hexagonal-diamond Ge / Tersoff (force field) / average volume per atom 23 Å³/atom [observed: Ge (Fd-3m): volume 22.63 Å³/atom (298 K, diffraction)]